DFT results

Gd6NiTe2 (P-62m, no. 189) was studied in r2SCAN+rVV10, where its magnetic polarization J equals 2.27 T and its spin polarization at E_F equals -5 %.
Within r²SCAN, Y2HfSi2 (P4/mbm, no. 127) is found to have a magnetic polarization J of 0.15 T and a spin polarization at E_F of 6 %.
Within r²SCAN, Hf2V3Ga4 (P21/c, no. 14) is found to have a magnetic polarization J of 0.075 T and a spin polarization at E_F of -45 %.
Within r²SCAN, FeNi12Cu3 (P4/mmm) is found to have a magnetic polarization J of 0.70 T and a spin polarization at E_F of -62 %.
Within r2SCAN+U, YMg30VO32 (P4/mmm, no. 123) is found to have a magnetic polarization J of 0.057 T and a spin polarization at E_F of 3 %.
Within r2SCAN+rVV10, C8H23Cl2N3V (Cc, no. 9) is found to have a magnetic polarization J of 0.033 T.
MnTi4Se8 (F-43m, no. 216) was studied in r²SCAN, where its magnetic polarization J equals 0.28 T and its spin polarization at E_F equals 97 %.
Within r²SCAN, MnCo3 (Fm-3m, no. 225) is found to have a magnetic polarization J of 2.30 T and a spin polarization at E_F of -55 %. Measurements on Co0.75Mn0.25 (alloy, Fm-3m) find a saturation moment per atom of 0.5 μB (magnetisation).
Within r²SCAN, Hf3Zr3VBi2 (P-62m, no. 189) is found to have a magnetic polarization J of 0.063 T and a spin polarization at E_F of 40 %.
Within r²SCAN, Hf2Rh3Sn2 (R3m, no. 160) is found to have a magnetic polarization J of 0.090 T and a spin polarization at E_F of 92 %.
Within r2SCAN+U, CeAmV2O8 (I-4m2, no. 119) is found to have a magnetic polarization J of 0.47 T and a spin polarization at E_F of 100 %.
Within r²SCAN, CaNiPu2N4 (Cmcm, no. 63) is found to have a magnetic polarization J of 0.62 T and a spin polarization at E_F of 100 %.
Within r²SCAN, FeCo (Imma, no. 74) is found to have a magnetic polarization J of 2.41 T and a spin polarization at E_F of -43 %. In experiments on FeCo (bcc, Im-3m), the saturation magnetisation is 2.45 T (300 K).
Within r2SCAN+U, TlCdMoF7 (Cmcm, no. 63) is found to have a magnetic polarization J of 0.15 T.
Within r²SCAN, Ce(IO3)3 (P21/c, no. 14) is found to have a magnetic polarization J of 0.057 T.
Ni3Mn2Nb(PO4)6 (P1, no. 1) was studied in r2SCAN+U, where its magnetic polarization J equals 0.35 T.